Formula & Space group & System & expt. & Theory & Calculated direct band gap [eV] \\
\hline
trigonal ordered GaTe$_{0.5}$Se$_{0.5}$ & P$\bar{3}$m1, trigonal & isolated sheet, 3 layers thick & GaTe0.5Se0.5 (alloy, monoclinic, C2/m): band gap = 1.8 eV (nanostructure, photoluminescence) & PBE0@PBE & 2.072 \\
trigonal ordered AlAs$_{0.5}$P$_{0.5}$ & P3m1, trigonal & - & - & HSE06@PBE & 2.596 \\
trigonal ordered Ga$_{0.5}$Al$_{0.5}$Te & P3m1, trigonal & isolated sheet, 2 layers thick & - & r²SCAN+D3(BJ) & 2.275 \\
cubic BAs & F$\bar{4}$3m, cubic & - & smallest direct gap = 4.12 eV (298 K, ellipsometry) & PBE+D3(BJ) & 3.305 \\